r²SCAN+D3(BJ) predicts that a Hg_Cd center (next to 3 S and 1 Se) in rhombohedral Cd6S4SeTe [R3, no. 146] (1 in 12) has a calculated maximum gap around the Fermi energy of 1.031 eV and a calculated electronic gap between occupied and empty levels of 1.031 eV.

DFT (PBEsol) predicts that a Pb_Si center in 2H-SiC [P6_3mc, no. 186] (6.25% Pb) has a calculated maximum gap around the Fermi energy of 2.179 eV and a calculated electronic gap between occupied and empty levels of 2.179 eV. As measured, undoped SiC (2H, P63mc) has a band gap of 3.3 eV (indirect).

hybrid DFT (HSE06) predicts that P substituting for S (site 1 of 3) in Cd5Zn3S3Se5 [P3m1] (1 in 9) has a calculated maximum gap around the Fermi energy of 1.558 eV and a calculated electronic gap between occupied and empty levels of 0.000 eV.

HISS gives a Mn_i (q = 0) center in triclinic Cr2MnS4 [P-1, no. 2] (28-atom cell) a calculated maximum gap around the Fermi energy of 0.607 eV, a calculated electronic gap between occupied and empty levels of 0.343 eV, a net spin magnetisation per cell of 3 μB and a largest local spin magnetic moment μ_spin of 4.376 μB.

evGW0@r²SCAN predicts that M'-TaYO4 [P2/c, no. 13] has a calculated maximum gap around the Fermi energy of 6.240 eV and a calculated electronic gap between occupied and empty levels of 6.240 eV. As measured, it has an optical gap of 5.1 eV (at an unstated temperature, from absorption and luminescence, on a powder).

DFT (PBEsol) predicts that a Sn_Ga center in hexagonal GaP (1 in 18) has a calculated maximum gap around the Fermi energy of 1.022 eV and a calculated electronic gap between occupied and empty levels of 0.000 eV. Experimentally, GaP (P63mc) has a band gap of 2.19 eV (nanostructure, film, 10 K, photoluminescence excitation).

WC gives trigonal Ti3Si5C8 [P3m1, no. 156] a calculated maximum gap around the Fermi energy of 0.699 eV and a calculated electronic gap between occupied and empty levels of 0.699 eV.

DD-r²SCANH predicts that a S_Br center in tetragonal AgLuFr2Br6 [I4/mmm, no. 139] (1 in 18) has a calculated maximum gap around the Fermi energy of 3.893 eV, a calculated electronic gap between occupied and empty levels of 0.000 eV, a net spin magnetisation per cell of 1 μB and a largest local spin magnetic moment μ_spin of 0.682 μB.